Computed values

| Compound | Symmetry | Case | observed | Functional | Remark | Result |
|---|---|---|---|---|---|---|
| C2As2F12N2Te4 | P21/c | at 2 GPa | - | DFT-LDA | - | CBM effective mass 1.54 m0 |
| Sb2STe2 | Cm | - | - | HSE06@PBE | - | theoretical smallest direct gap 0.817 eV |
| Hf6Ga2C | P4/mmm | - | - | GGA-PBEsol | without LO-TO splitting | highest optical phonon frequency at Γ 644 cm⁻¹ |
| Ba2CuAg3O4 | C2/m | - | - | GGA-PBEsol | - | theoretical smallest direct gap 1.738 eV |
| GaAlNBi | P3m1 | - | - | r²SCAN | - | volumetric mass density 6.586 g cm⁻³; ⟨dNN⟩ 2.131 angstrom; a-axis lattice constant 3.207 angstrom; c lattice constant 9.052 angstrom; mean distance between the bismuth site and the 4 closest atoms 3.099 angstrom |
| tetragonal rutile SnO2 | - | -2.25% biaxial strain in the (100) plane | - | TASK | - | mh* (harmonic average over directions) 1.504 m0 |
| BePbN2 | I-42d | - | - | MACE-MPA-0 (machine-learned potential) | - | isotropic shear modulus μ (Hill approximation) 70.43 GPa; VRH Young's modulus 183.7 GPa; elastic modulus C11 230.7 GPa; elastic modulus C12 127.1 GPa; elastic modulus C13 123.2 GPa; elastic modulus C33 200.9 GPa |
| MnPd2In | Fm-3m | - | - | GGA-PBEsol | - | M_orb for the most magnetic atomic species 0.012 μB |
| Cu2ZnSnS4 | Aem2 | - | Cu2ZnSnS4 (I-4): formation enthalpy = -467.6 kJ/mol | r²SCAN | - | formation energy -0.50 eV atom⁻¹ |
| Sn2GeS6 | R-3 | at 3 GPa | - | rev-vdW-DF2 | - | theoretical smallest direct gap 1.097 eV |
| urea (CH4N2O) | - | at 4 GPa | - | rVV10 | - | lowest zone-center optical phonon frequency (negative if imaginary) -41.11 cm⁻¹ |
| half-Heusler ZrPdPb | F-43m | - | - | HSE | - | bulk modulus 122 GPa |
| TlScO2 | Ima2 | - | - | MACE-MPA-0 (machine-learned potential) | - | formation energy -2.45 eV atom⁻¹ |
| HgAl2Te4 | P-42m | - | - | PET-OMAD-S (machine-learned potential) | - | formation energy -0.33 eV atom⁻¹ |
| CCl3F3Ge | C2/m | - | - | r2SCAN+D3(BJ) | - | volumetric mass density 2.377 g cm⁻³; ⟨dNN⟩ 1.714 angstrom; a-axis lattice constant 11.97 angstrom; unit-cell parameter b 9.344 angstrom; c lattice constant 6.204 angstrom; conventional-cell β 92.63 degrees |
| Li3BiO4 | I-43m | on the lattice of Li3NbO4 | - | DD-RSH-CAM | - | theoretical smallest direct gap 4.893 eV |